- AsFeSb (space group Pmn21, no. 31), (001) in-plane biaxial strain of +1%, no out-of-plane cell relaxation: PET-OMAD-S (machine-learned potential) (remark: without LO-TO splitting) top optical phonon 298 cm⁻¹
- ordered Ga0.5Al0.5P0.25Sb0.75 (space group P-4m2, no. 115), lattice parameters set to Ga2Al2AsSb3 values: GGA-PBEsol (remark: without LO-TO splitting) top optical phonon 340 cm⁻¹
- Li2FeCoO4 (space group C2/m): GGA-PBEsol (remark: without LO-TO splitting) top optical phonon 556 cm⁻¹
- hafnium(IV) oxide (space group P3221, no. 154): GGA-PBEsol (remark: doubtful; without LO-TO splitting) top optical phonon 953 cm⁻¹ [expt.: HfO2 (P21/c): highest zone-centre phonon = 773 cm⁻¹ (Raman scattering)]
- periclase (magnesium monoxide), +3% equibiaxial strain in (001): GGA-PBE (remark: without LO-TO splitting) top optical phonon 433 cm⁻¹ [expt.: unstrained MgO (rocksalt, Fm-3m): highest zone-centre phonon = 396.5 cm⁻¹ (single crystal, 295 K, infrared reflectance)]
- BaSe2 (space group I4/mmm): GGA-PBEsol (remark: without LO-TO splitting) top optical phonon 272 cm⁻¹
- ordered Si0.5Ge0.5 (space group Pmma, no. 51), +1% equibiaxial strain in (001): GGA-PBE (remark: without LO-TO splitting) top optical phonon 460 cm⁻¹ [expt.: Si0.5Ge0.5 (diamond-type random alloy, Fd-3m): highest zone-centre phonon = 490 cm⁻¹ (film, 300 K, Raman scattering)]
- fluorite-type platinum dialuminide: PET-OMat-S (machine-learned potential) (remark: without LO-TO splitting) top optical phonon 269 cm⁻¹
- rock-salt InN (space group Fm-3m), +1.6% biaxial strain in the (001) plane: RPBE (remark: without LO-TO splitting) top optical phonon 284 cm⁻¹ [expt.: InN (F-43m): highest zone-centre phonon = 457 cm⁻¹ (film, Raman scattering)]
- CMo2N2Nb (space group P-6m2, no. 187): PET-OMat-S (machine-learned potential) (remark: without LO-TO splitting) top optical phonon 605 cm⁻¹
- thorium titanate (space group C2/m, no. 12), +3% [001] uniaxial strain: GGA-PBEsol (remark: without LO-TO splitting) top optical phonon 723 cm⁻¹ [expt.: unstrained ThTi2O6 (brannerite (monoclinic), C2/m): highest zone-centre phonon = 765 cm⁻¹ (ceramic, Raman spectroscopy)]
- ordered SnSe0.5S1.5, two-dimensional (2D) nanosheet, biaxial strain ε_∥ = +1.5%: PET-OMat-S (machine-learned potential) (remark: without LO-TO splitting) top optical phonon 321 cm⁻¹
- HgNa3 (space group Fm-3m, no. 225), at p = 6 GPa: GGA-PBEsol (remark: without LO-TO splitting) top optical phonon 191 cm⁻¹
- tungsten(IV) sulfide, two-dimensional (2D) nanosheet: LDA (remark: without LO-TO splitting) top optical phonon 443 cm⁻¹
- ordered Mg0.5Zn0.5Se0.5Te0.5 (space group Pmm2, no. 25), +1.5% equibiaxial strain in (001): GGA-PBEsol (remark: without LO-TO splitting) top optical phonon 276 cm⁻¹
- AgBr6Cs2Y (space group Fm-3m, no. 225): GGA-PBEsol (remark: without LO-TO splitting) top optical phonon 195 cm⁻¹
- Ag6InSn (space group P4/mmm): PET-OMat-S (machine-learned potential) (remark: without LO-TO splitting) top optical phonon 136 cm⁻¹
- AsBiGaIn (space group P3m1, no. 156), lattice parameters set to GaInAsSb values: MACE-MPA-0 (machine-learned potential) (remark: without LO-TO splitting) top optical phonon 232 cm⁻¹
- AlLi2Zn (space group Fm-3m, no. 225): PET-MAD-S 1.6 (machine-learned potential) (remark: without LO-TO splitting) top optical phonon 412 cm⁻¹
- ordered In0.4Ga0.4Al0.2Sb (space group R3m, no. 160), +0.75% equibiaxial strain in (0001): MACE-MPA-0+D3(BJ) (machine-learned potential) (remark: without LO-TO splitting) top optical phonon 290 cm⁻¹
- niobium(IV) sulfide, two-dimensional (2D) nanosheet, biaxial strain ε_∥ = +3%: GGA-PBE (remark: without LO-TO splitting) top optical phonon 364 cm⁻¹
- lithium tetrathiophosphate (space group I-42m, no. 121), +2% [110] uniaxial strain: optB88-vdW (remark: without LO-TO splitting) top optical phonon 503 cm⁻¹
- carbon (space group Fd-3m, no. 227), at p = 6 GPa: GGA-PBE (remark: without LO-TO splitting) top optical phonon 1308 cm⁻¹ [expt.: C (diamond, Fd-3m) at ambient pressure: highest zone-centre phonon = 1332 cm⁻¹ (single crystal, T2g, Raman)]
- Hf2O7ScY (space group C2, no. 5): MACE-MPA-0+D3(BJ) (machine-learned potential) (remark: without LO-TO splitting) top optical phonon 816 cm⁻¹